Calculated properties

## RbCdP [P-6m2, no. 187]
PET-OMAD-S (machine-learned potential) results
remark: without LO-TO splitting
ω_max(Γ): 269 1/cm

## TaIr3 [P6_3/mmc, no. 194]
MACE-MPA-0 (machine-learned potential) results
remark: without LO-TO splitting
ω_max(Γ): 188 1/cm

## ScAl4N5 [I4/m]
hybrid DFT (HSE06) results
remark: without LO-TO splitting
ω_max(Γ): 753 1/cm

## SrGeSeO6 [P312, no. 149]
SevenNet-l3i5 (machine-learned potential) results
remark: without LO-TO splitting
ω_max(Γ): 671 1/cm

## Ag2CdPbS2Se2 [Fmm2, no. 42], +1.2% [100]/[010] shear strain
MACE-MPA-0 (machine-learned potential) results
remark: without LO-TO splitting
ω_max(Γ): 254 1/cm

## ordered Mg0.25Cd0.25Zn0.5S [P3m1, no. 156]
DFT (r2SCAN) results
remark: without LO-TO splitting
ω_max(Γ): 383 1/cm

## Hf3PtZn2 [P-3m1, no. 164]
DFT (PBEsol) results
remark: without LO-TO splitting
ω_max(Γ): 198 1/cm

## Ta2W2O11 [R-3m]
MACE-MPA-0+D3(BJ) (machine-learned potential) results
remark: without LO-TO splitting
ω_max(Γ): 989 1/cm

## Ga3Al5As4P4 [R3m]
DFT (PBEsol) results
remark: without LO-TO splitting
ω_max(Γ): 458 1/cm

## PbSn2ZnS4 [Cm], +3% biaxial strain in the (100) plane, other dimensions held
DFT (r2SCAN) results
remark: without LO-TO splitting
ω_max(Γ): 316 1/cm

## LiC2HO2 [P-1, no. 2], uniaxial [100] strain of +3%
DFT (r2SCAN) results
remark: without LO-TO splitting
ω_max(Γ): 3179 1/cm

## L12 Pt3Ag
optB88-vdW results
remark: without LO-TO splitting
ω_max(Γ): 194 1/cm

## YCoF6 [R-3, no. 148], in the unit cell of InCoF6
MACE-MPA-0 (machine-learned potential) results
remark: without LO-TO splitting
ω_max(Γ): 507 1/cm

## ordered HgSe0.5Te0.5 [P3m1, no. 156], uniaxial [1-100] strain of +2.25%
PET-OMAD-S (machine-learned potential) results
remark: without LO-TO splitting
ω_max(Γ): 168 1/cm

## RbLi2Sb [Amm2, no. 38]
SevenNet-0 (machine-learned potential) results
remark: without LO-TO splitting
ω_max(Γ): 451 1/cm

## Si2Ge3C [Imm2, no. 44], ε_biax = -0.5% in the (001) plane
GFN1-xTB (tight binding) results
remark: without LO-TO splitting
ω_max(Γ): 502 1/cm

## Cd4SnSe3Te2 [R3m, no. 160]
DFT (PBEsol) results
remark: without LO-TO splitting
ω_max(Γ): 157 1/cm

## BaHgAsH [P4/nmm, no. 129]
DFT (PBEsol) results
remark: without LO-TO splitting
ω_max(Γ): 774 1/cm

## MnCo2Sn [Fm-3m], -3% uniaxial strain along [110]
SevenNet-l3i5 (machine-learned potential) results
remark: without LO-TO splitting
ω_max(Γ): 219 1/cm

## β-Cu2HgI4 [I-42m]
hybrid DFT (HSE06) results
remark: without LO-TO splitting
ω_max(Γ): 127 1/cm

## HgGa4Sb4Te [R3m, no. 160], uniaxial [11-20] strain of +2%, laterally clamped
DFT (r2SCAN) results
remark: doubtful: differences from other cells or methods may come from unequal k-meshes, smearings or other settings; without LO-TO splitting
ω_max(Γ): 218 1/cm

## SiO2 [C2, no. 5], ε_biax = -1.6% in the (010) plane
DFT (PBEsol) results
remark: without LO-TO splitting
ω_max(Γ): 1196 1/cm
experimental value: unstrained SiO2 (rutile (stishovite), P42/mnm): highest zone-centre phonon = 967 cm⁻¹ (Raman scattering)

## In4NAs3 [Amm2, no. 38]
DFT (PBEsol) results
remark: without LO-TO splitting
ω_max(Γ): 435 1/cm

## YRhC2 [Amm2, no. 38], uniaxial [010] strain of -2%
DFT (r2SCAN) results
remark: without LO-TO splitting
ω_max(Γ): 1449 1/cm